Computed values

| formula | space group | system | functional | remark | result |
|---|---|---|---|---|---|
| CuGeSn2Sr | No. 107 | - | PBEsol with the coupling to phonons | - | Sommerfeld coefficient γ 3.68 mJ/(mol K²) |
| Ir2SnTe4 | No. 227 | - | r2SCAN+rVV10 | - | formation energy -0.15 eV per atom |
| sodium niobate | No. 160 | - | DFT (r2SCAN) | without LO-TO splitting | highest zone-center phonon frequency 638 cm⁻¹ |
| KClF2 | R-3m | - | hybrid DFT (HSE06) | - | formation energy -1.65 eV per atom |
| CuGaS4Zn2 | No. 82 | temperature: 300, bands: hse06, carriers: holes, doping: 19 | perturbation theory (r2SCAN) | - | electronic permittivity, as AMSET was given it 6.3 |
| AlRhTh | No. 189 | - | DFT (r2SCAN) | - | density 9.76 g/cm³; energy above competing phases -63 meV/atom; cohesive energy 5.94 eV/atom; states at Fermi level 0.55 per eV per atom |
| Bi2Rh2Sr | No. 139 | - | DFT (r2SCAN) | the magnetic order is undecided | net magnetic moment 0.19 μB per atom |
| ClO4Ta | No. 150 | - | r2SCAN+rVV10 | - | volume 16.6 Å³ per atom |
| Ga2LuPt2 | No. 139 | pH: 7 | a Pourbaix diagram (r2SCAN, with tabulated energies of ions and oxides) | - | driving force to decompose in water at pH 7 and 1.23 V 3.48 eV per atom; share of its atoms other than O and H that dissolve or leave as gas at pH 7 and 1.23 V 0.0 %; volume of the solids with oxygen that it turns into at pH 7 and 1.23 V, over its own 1.7 |
| K4Ta4Si3O18 | P-43m | - | hybrid DFT (HSE06) | - | calculated band gap 5.29 eV |
| Br2CsF2Tl | No. 123 | - | DFT (r2SCAN) | - | density 4.97 g/cm³; energy above competing phases 49 meV/atom |
| AlB2NaO5 | No. 1 | - | hybrid DFT (HSE06) | - | calculated least direct gap 6.73 eV |
| Cs6Hf3AsF15 | P31m | - | DFT (r2SCAN) | - | density 5.13 g/cm³; cohesive energy 4.96 eV/atom |
| FeOCl-type titanium nitride bromide | - | - | hybrid DFT (HSE06) | - | calculated least direct gap 1.60 eV |
| LaNNi | No. 131 | - | DFT (r2SCAN) | - | net magnetic moment 0.00 μB per atom |
| F8PbPt | No. 148 | NM calculation | r2SCAN+rVV10 | - | density 7.47 g/cm³; cohesive energy 3.39 eV/atom |
| P2SbSe6Tl | No. 4 | - | r2SCAN+rVV10 | - | volume 27.0 Å³ per atom |
| PdV2O6 | P-1 | - | r2SCAN, of the electrons alone, at long wavelengths | - | refractive index 2.841; birefringence 0.429 |
| Ag2InMg2 | No. 160 | - | DFT-PBEsol | - | density 6.66 g/cm³; states at Fermi level 0.21 per eV per atom |
| CaCd5Li2Mg2 | No. 123 | - | DFT (r2SCAN) | - | share of sunlight that a flat surface absorbs 19 %; plasmonic quality −ε1/ε2 at 300 nm 2.01; reflectance at 300 nm 73 %; transmittance of daylight through a film 10 nm thick 29 %; contrast of the reflectance between polarisations at 300 nm 4 points; ratio of the second-greatest to the greatest of the three principal plasma energies 1 |
| TaNbSn | Fdd2 | - | DFT (r2SCAN) | - | net magnetic moment 0.00 μB per atom |
| BiO2Tl | No. 25 | - | DFT (r2SCAN) | - | volume 20.9 Å³ per atom |
| LuFe2B2 | I4/mmm | - | DFT (r2SCAN) | - | bulk modulus 194 GPa |
| LiIrIn2 | Fm-3m | - | DFT (r2SCAN) | - | phonon-limited resistivity at 300 K along the best direction in r2SCAN 9.16 μΩ cm; ratio of the highest to the lowest resistivity by direction in r2SCAN 1; phonon-limited resistivity at 77 K by Ziman's formula in r2SCAN 1.84 μΩ cm; rise of the phonon-limited resistivity with temperature at 300 K in r2SCAN 0.35 % per K; Drude lifetime of the electrons at 300 K in r2SCAN 10.7 fs; plasma energy in r2SCAN 7.06 eV |
| BeFHO | No. 31 | gap: G0W0 | the Bethe-Salpeter equation (on r2SCAN's bands) | - | binding energy of the lowest singlet exciton by the Bethe-Salpeter equation 1.590 eV; height of the first bright exciton above the lowest singlet 0.000 meV; total oscillator strength of the first bright exciton 1.07 per nm³; height of the lowest singlet exciton above the lowest triplet 484.7 meV |
| CaWN3 | C2/m | - | DFT (r2SCAN) | - | hole mass in the heaviest direction 4.95 mₑ; holes' distance to the next band at their edge 1.02 eV; electrons' least distance to the next band, among the states near their edge 1.50 eV; holes' least distance to the next band, among the states near their edge 0.84 eV |
| HK2NbO4 | No. 8 | gap: HSE06, wavelength: 589, thickness: 500 | r2SCAN with independent particles and HSE06's gap, where absorption reaches 1 per μm | by direct transitions alone, 0.77 eV above the indirect gap | photon energy at which absorption reaches 1 per μm 4.16 eV |
| sodium thioarsenite | No. 161 | - | GW (G₀W₀@r2SCAN) | - | calculated band gap 3.90 eV |
| HfNI | Pmmn | - | a calculation of effective masses (r2SCAN on HSE06+D3's structure, without spin-orbit coupling) | or more | electron mass in the heaviest direction 50 mₑ |
| NbReSi | P-62m | - | DFT (r2SCAN) | - | formation energy -0.56 eV per atom |
| dolomite-type B2O6SnSr | - | - | DD-r2SCANH with spin-orbit coupling | - | calculated band gap 7.81 eV |
| Al2SrTe4 | No. 97 | - | DFT (r2SCAN) | - | calculated Kane energy of the transition across the least direct gap 0.00 eV |